trigonal Zn3MgSe2Te2 (No. 156) by HSE06 => calculated E_gap 1.75 eV
tetragonal Sc2YN3 (No. 139) by PW91 => calculated E_gap 0.00 eV
Ho4Co3Ga16 (P4/mmm) by PBE => formation energy -0.50 eV atom⁻¹
PdTe2, free-standing 2D crystal, -2% biaxial strain in its plane by HSE06@PBE => IP 5.51 eV
rhombohedral FeCo (No. 166) by PBE => density ρ 8.398 g/cm^3, avg. NN distance rNN 2.512 Å, lattice parameter a 2.532 Å, unit cell dimension c 12.26 Å, closest interatomic contact involving cobalt 2.512 Å [measured: FeCo (wairauite, Pm-3m): density 8.2 g/cm³]
tetragonal Si2CGe (No. 122) by PBE0@PBE => calculated minimum vertical band gap 1.677 eV
H2CoO2 (P-3m1), -1.5% biaxial strain in the (0001) plane by r²SCAN+rVV10 => out-of-plane strain normal to (0001) 1.346 %
rhombohedral BiSbSe2Te (No. 160), +2.4% biaxial strain in the (0001) plane, other dimensions held by B3LYP => calculated minimum vertical band gap 1.064 eV [measured: unstrained BiSbSe2Te (tetradymite solid solution, R-3m): band gap 0.3 eV (77 K, scanning tunneling spectroscopy)]